triclinic iron sesquioxide in P-1 was studied in r2SCAN meta-GGA, where its ρ_calc equals 4.91 g/cm3, its energy above the convex hull of competing phases equals 72 meV/atom and its atomization energy per atom equals 5.19 eV atom⁻¹. Experiment gives Fe2O3 (R-3c) a cohesive energy of 2404.3 kJ/mol (standard enthalpy of atomisation at 298 K). Experiment gives Fe2O3 (hematite, R-3c) a density of 5.26 g/cm³ (specific gravity).
NaF2(BF4) in C2/m was studied in r2SCAN meta-GGA, where its average volume per atom equals 13.3 Å³ per atom.
monoclinic dicesium sodium ferricyanide in P2_1/c was studied in r2SCAN meta-GGA, where its theoretical smallest direct band-gap energy Eg,dir equals 0.88 eV.
Within DFT (PBE), hexagonal KSnF5 in P6_3/mmc is found to have a ρ_calc of 1.67 g/cm3, an energy above the convex hull of competing phases of 50 meV/atom and an atomization energy per atom of 3.96 eV atom⁻¹.
Within r2SCAN+U, brannerite-type magnesium metavanadate is found to have a net magnetization of 0.00 μB/atom.
Within PET-OMat, rhombohedral calcium manganese oxide in R-3c (temperature: 1600) is found to have an average linear CTE (300–1600 K, MD with a universal MLIP) of 25.5 ppm/°C.
Within r2SCAN meta-GGA, Hf2SbO6 in P-1 is found to have an average volume per atom of 12.7 Å³ per atom.
Within r2SCAN meta-GGA, cubic Gd2RuH6 in Fm-3m is found to have a site magnetic moment (max.) of 7.15 μB, a volume magnetization μ0M of 1.94 T, a magnitude of the spin polarisation of the Fermi-level density of states of 31 % and a ferromagnetic stabilization energy relative to the lowest competing magnetic order of 37 meV per magnetic atom.
Within r2SCAN+U, tetragonal LiMgFeF6 in P4_2nm is found to have an E_form of -3.17 eV atom⁻¹.
Within r2SCAN meta-GGA, orthorhombic RbY2Cl7 in Cmmm is found to have an E_form of -2.57 eV atom⁻¹.
Within r2SCAN meta-GGA, CoThTe3 in Cmcm is found to have a theoretical band gap of 0.00 eV.
Within r2SCAN+rVV10, tetragonal tricalcium diarsenide in P-4m2 is found to have a ρ_calc of 3.23 g/cm3, an energy above the convex hull of competing phases of 82 meV/atom and an atomization energy per atom of 3.85 eV atom⁻¹. In experiments on Ca3As2 (phase not stated), the density is 3.031 g/cm³ (298 K).
cubic Ca3PBr3 in Pm-3m was studied in HSE06 hybrid DFT, where its theoretical smallest direct band-gap energy Eg,dir equals 2.53 eV.
orthorhombic TlAgCdSe2 in Pmc2_1 was studied in r2SCAN+rVV10, where its shear modulus equals 10 GPa and its Young's modulus equals 26 GPa.
orthorhombic Rb2CoO3 in Cmcm was studied in HSE06 hybrid DFT, where its average volume per atom equals 20.2 Å³ per atom.
Within r2SCAN+U, MnTaO3F in Cc is found to have a site magnetic moment (max.) of 4.11 μB, a volume magnetization μ0M of 0.00 T and a ferromagnetic stabilization energy relative to the lowest competing magnetic order of -13 meV per magnetic atom.
Within HSEsol, hexagonal RbCdAs in P-6m2 is found to have an E_form of -0.44 eV atom⁻¹.
Within r2SCAN meta-GGA, LaMnGa in Amm2 is found to have a site magnetic moment (max.) of 4.22 μB, a volume magnetization μ0M of 0.17 T, a magnitude of the spin polarisation of the Fermi-level density of states of 29 % and a ferromagnetic stabilization energy relative to the lowest competing magnetic order of -138 meV per magnetic atom.
SrAl2SiN4 in Pc was studied in r2SCAN meta-GGA, where its E_form equals -1.24 eV atom⁻¹.
Within r2SCAN+rVV10, orthorhombic KTl2HgI5 in Cmc2_1 is found to have a net magnetization of 0.00 μB/atom.
Within HSE06 hybrid DFT, rhombohedral Li5CdSnSb in R3m is found to have a theoretical band gap of 0.13 eV.
monoclinic Mn4B3C in Pm was studied in r2SCAN meta-GGA, where its theoretical band gap equals 0.00 eV.
Within r2SCAN meta-GGA, cubic lithium perchlorate in P-43m is found to have an average volume per atom of 11.2 Å³ per atom. Measurements on LiClO4 (Pnma) find a volume of 12.05 Å³/atom (diffraction).
trigonal AlSbO3 in P-31c was studied in r2SCAN+rVV10, where its theoretical band gap equals 2.98 eV.
Within r2SCAN meta-GGA, orthorhombic Ca3Rh8B6 in Fmmm is found to have a theoretical band gap of 0.00 eV. Measurements on it find a band gap of 0 eV (a metal, no gap).
Within r2SCAN+U, YFeWO6 in Pna21 is found to have a site magnetic moment (max.) of 3.96 μB, a volume magnetization μ0M of 0.00 T and a ferromagnetic stabilization energy relative to the lowest competing magnetic order of -13 meV per magnetic atom.
Within HSE06 hybrid DFT, BaAl2Se4 in Ama2 is found to have a theoretical band gap of 3.87 eV.
Within DFT (PBE), orthorhombic Hf2Ni3Si4 in Cmce is found to have a theoretical band gap of 0.00 eV.
orthorhombic CaMg3Te4 in Pmn2_1 was studied in HSE06 hybrid DFT, where its theoretical band gap equals 3.25 eV.
Within r2SCAN meta-GGA, orthorhombic Na2HgSnS4 in Pmn2_1 is found to have a ρ_calc of 3.77 g/cm3, an energy above the convex hull of competing phases of 43 meV/atom and an atomization energy per atom of 3.00 eV atom⁻¹.
Within DFT (PBE), Mn2TeO6 in P-31c is found to have a site magnetic moment (max.) of 3.13 μB and a volume magnetization μ0M of 0.72 T.
Pb3FeAs8O24 in C2/m was studied in r2SCAN+U+rVV10, where its theoretical band gap equals 2.79 eV.